DFT results

Ga3P2As (R3) | LDA | calculated largest spacing between adjacent energy levels near the Fermi level: 0.997 eV | calculated occupied-unoccupied gap: 0.997 eV
Sn2Pt2S5Se3 (Pm), neutral S vacancy (site 5 of 5), 24-atom cell | B3PW91 (remark: doubtful) | calculated largest spacing between adjacent energy levels near the Fermi level: 0.966 eV
GaAlO3 (Cm) | r2SCANh | calculated largest spacing between adjacent energy levels near the Fermi level: 4.634 eV | calculated occupied-unoccupied gap: 4.634 eV; vs measured: GaAlO3 (alloy, R-3c): band gap = 6.45 eV (film, XPS energy-loss onset)
Hf2PtS5Se (P3m1), arsenic on the selenium site (As_{Se}), 1 in 4 | RS-DDH | calculated largest spacing between adjacent energy levels near the Fermi level: 0.238 eV | calculated occupied-unoccupied gap: 0.000 eV